Simulation summary

monoclinic Ba3HfO9Zr2 (space group P2/m); DFT (PBE); calculated widest gap near the Fermi level: 3.311 eV; calculated gap between filled and empty levels: 3.311 eV
rhombohedral ordered Mg0.75Zn0.25O (space group R-3m), neutral zinc vacancy (V_Zn), 32-atom host supercell; r2SCANh; calculated widest gap near the Fermi level: 4.773 eV; calculated gap between filled and empty levels: 0.000 eV; net spin moment of the cell: 2 μB; largest spin moment on one atom: 0.240 μB
ordered GaTe0.5Se0.5, two-dimensional crystal; HSE06@PBE; calculated widest gap near the Fermi level: 1.945 eV; calculated gap between filled and empty levels: 1.945 eV
trigonal Cd2MgS4Zn (space group P3m1); HSE06@PBE; calculated widest gap near the Fermi level: 2.690 eV; calculated gap between filled and empty levels: 2.690 eV
HfTiO4 (space group Pmc21), Zr substituting for Hf, 1 in 4; r2SCAN meta-GGA; calculated widest gap near the Fermi level: 3.182 eV; calculated gap between filled and empty levels: 3.182 eV; vs observed: HfTiO4 (orthorhombic, Pbcn): optical gap 3.42 eV (film, annealed, indirect allowed transition, XPS Hf:Ti 0.38:0.62, optical absorption)
beta-hafnium nitride iodide; PBE+D3(BJ); calculated widest gap near the Fermi level: 0.941 eV; calculated gap between filled and empty levels: 0.941 eV
monoclinic ordered Ga0.5Al0.5N (space group Cm), substitutional boron on the gallium site (B_Ga) (site 1 of 2), 1 in every 8 substituted; DFT (PBEsol); calculated widest gap near the Fermi level: 2.925 eV; calculated gap between filled and empty levels: 2.925 eV
zinc-blende CuCl (space group F-43m), S substituting for Cl, 1 in 16; PW91; calculated widest gap near the Fermi level: 0.760 eV; calculated gap between filled and empty levels: 0.000 eV; vs observed: undoped CuCl (F-43m): band gap 3.31 eV
delafossite AgInO2 (space group R-3m); HSE06@PBE; calculated widest gap near the Fermi level: 1.405 eV; calculated gap between filled and empty levels: 1.405 eV; vs observed: optical gap 1.9 eV (optical onset)
trigonal MoS4Se4W3 (space group P3m1); HSE06@PBE; calculated widest gap near the Fermi level: 1.160 eV; calculated gap between filled and empty levels: 1.160 eV
BiSScSeTe, two-dimensional crystal; HSE06 hybrid DFT; calculated widest gap near the Fermi level: 1.232 eV; calculated gap between filled and empty levels: 1.232 eV
trigonal Al3GaIn2N6 (space group P3m1); HSE06@PBE; calculated widest gap near the Fermi level: 1.956 eV; calculated gap between filled and empty levels: 1.956 eV
rhombohedral ordered Hg0.5Zn0.5S (space group R3m), neutral mercury vacancy (V_Hg), 28-atom host supercell; HSE06 hybrid DFT (remark: doubtful: the moment doesn't fit the electron count, so bands are partly filled on this k-mesh); calculated widest gap near the Fermi level: 1.421 eV; calculated gap between filled and empty levels: 0.000 eV; net spin moment of the cell: 0.750 μB; largest spin moment on one atom: 0.130 μB
monoclinic ordered Ge0.25Si0.75 (space group C2/m), neutral silicon self-interstitial (Si_i), 32-atom host supercell; SCAN; calculated widest gap near the Fermi level: 0.276 eV; calculated gap between filled and empty levels: 0.000 eV
monoclinic GeN4Si2 (space group Pm), substitutional antimony on the germanium site (Sb_Ge) (site 2 of 2), 1 in every 4 substituted; revTPSS; calculated widest gap near the Fermi level: 1.853 eV; calculated gap between filled and empty levels: 0.059 eV
α-GeTe (space group R3m), As substituting for Te, under +1.6% of biaxial strain in the (0001) plane, 1 in 16; AM05; calculated widest gap near the Fermi level: 0.255 eV; calculated gap between filled and empty levels: 0.000 eV; vs observed: undoped GeTe (R3m): optical gap 0.8 eV (crystalline, approximate absorption edge, probably Burstein-shifted above the true gap)
ilmenite-type ZnGeO3 (space group R-3), Sb substituting for Ge, 1 in 8; DFT (PBE); calculated widest gap near the Fermi level: 1.671 eV; calculated gap between filled and empty levels: 0.000 eV
NiPO3 (space group C2/m), neutral O vacancy (site 2 of 2), 30-atom cell; rev-vdW-DF2 (remark: not the ground state); calculated widest gap near the Fermi level: 0.440 eV; calculated gap between filled and empty levels: 0.440 eV
Hf2S3Se3Zr, neutral selenium vacancy (V_Se) (next to 1 Hf and 2 Zr) in a sheet, 27-atom host supercell; HSE06 hybrid DFT (remark: doubtful: the k-mesh, or the interpolation on it, may be too coarse); calculated widest gap near the Fermi level: 1.213 eV; calculated gap between filled and empty levels: 0.429 eV; net spin moment of the cell: 2 μB; largest spin moment on one atom: 0.352 μB
ZnTe (space group F-43m); HSE06@PBE; calculated widest gap near the Fermi level: 1.895 eV; calculated gap between filled and empty levels: 1.895 eV; vs observed: band gap 2.39 eV (2 K)
monoclinic GaInO3 (space group Cm); r2SCAN+rVV10; calculated widest gap near the Fermi level: 2.006 eV; calculated gap between filled and empty levels: 2.006 eV; vs observed: GaInO3 (β-Ga2O3 type, C2/m): band gap 3.3 eV (approximate)
monoclinic manganese(II) molybdate (space group P2/c); r2SCAN meta-GGA (remark: not the ground state; doubtful: the moment doesn't fit the electron count, so bands are partly filled on this k-mesh); calculated widest gap near the Fermi level: 0.309 eV; calculated gap between filled and empty levels: 0.000 eV
zincblende cadmium(II) telluride (space group F-43m), substitutional bismuth on the tellurium site (Bi_Te), 1 in every 16 substituted; HSE06 hybrid DFT; calculated widest gap near the Fermi level: 0.895 eV; calculated gap between filled and empty levels: 0.000 eV; largest spin moment on one atom: 0.210 μB; vs observed: undoped CdTe (F-43m): band gap 1.5 eV (bulk)
C, P substituting for C in a sheet, 1 in 32; HSE06 hybrid DFT (remark: doubtful); calculated widest gap near the Fermi level: 1.083 eV
Si (space group I-43m), P substituting for Si (site 2 of 4), 4.35% P; HSE06 hybrid DFT; calculated widest gap near the Fermi level: 1.692 eV; calculated gap between filled and empty levels: 0.000 eV; vs observed: undoped Si (diamond structure, Fd-3m): band gap 1.11 eV
rocksalt lithium fluoride, substitutional cadmium on the lithium site (Cd_Li), 1 in every 16 substituted; r2SCAN meta-GGA; calculated widest gap near the Fermi level: 5.668 eV; calculated gap between filled and empty levels: 0.300 eV; vs observed: undoped LiF (rock-salt, Fm-3m): band gap 14.0 eV (approximate)
HfSiO4 (space group Cmmm); PBE+rVV10L; calculated widest gap near the Fermi level: 1.742 eV; calculated gap between filled and empty levels: 1.742 eV; vs observed: HfSiO4 (amorphous): band gap 6.0 eV
orthorhombic Hf2O8SiSn (space group Cmm2); HSE06@PBE; calculated widest gap near the Fermi level: 4.832 eV; calculated gap between filled and empty levels: 4.832 eV
trigonal Ge2Sc2Te5 (space group P-3m1), neutral hydrogen interstitial (H_i), 36-atom host supercell; r2SCAN0; calculated widest gap near the Fermi level: 1.669 eV; calculated gap between filled and empty levels: 1.669 eV; net spin moment of the cell: 1 μB; largest spin moment on one atom: 0.705 μB
monoclinic O9Pb3Ti2Zr (space group Cm), substitutional nitrogen on the oxygen site (N_O) (site 3 of 6), 1 in every 18 substituted; RPBE; calculated widest gap near the Fermi level: 1.565 eV; calculated gap between filled and empty levels: 0.000 eV
rhombohedral InNPSc (space group R3m); DFT (PBE); calculated widest gap near the Fermi level: 0.282 eV; calculated gap between filled and empty levels: 0.282 eV
trigonal AlGaIn2N4 (space group P3m1), neutral nitrogen vacancy (V_N) (next to 3 Al and 1 Ga), 32-atom host supercell; DFT-LDA; calculated widest gap near the Fermi level: 0.905 eV; calculated gap between filled and empty levels: 0.000 eV